Computed values

Formula  Symmetry  Theory  Volume [Å³/atom]  lab value
GaTeBr  Pnnm  HSE06+D3  29.6  -
trigonal In5Nb2S4  P-3m1  r²SCAN  22.8  -
orthorhombic Hg2Pd5Ti  Immm  r²SCAN  16.2  -
tetragonal Ta7W  P-4m2  r²SCAN  18.2  -
cubic Au3P6Sn5  I-43m  r²SCAN+rVV10  22.4  -
cubic BaLaTlZn  F-43m  r²SCAN  32.6  -
orthorhombic CdInPS  Pmn21  r²SCAN  25.6  -
hexagonal Ba3Ir2O9  P63/mmc  r²SCAN  15.3  -
tetragonal AuIn3Li2Pd2Ti3  I-4m2  HSEsol  16.6  -
Sn2TeSe  P21  r²SCAN+rVV10  29.9  -
KBa3POTe  I4mm  r²SCAN  34.6  -
orthorhombic ordered Cs1.5K0.5HfO3  Ama2  r²SCAN  20.6  -
orthorhombic HfP2O7 (hafnium pyrophosphate)  P212121  r²SCAN  14.8  -
monoclinic LaO4Y  Cm  r²SCAN  14.1  -
cubic TlBiSe2 (thallium bismuth selenide)  Fd-3m  r²SCAN+rVV10  29.2  -
monoclinic Ag2TeO3 (silver tellurite)  P21/c  r²SCAN  15.3  volume 15.13 Å³/atom (diffraction)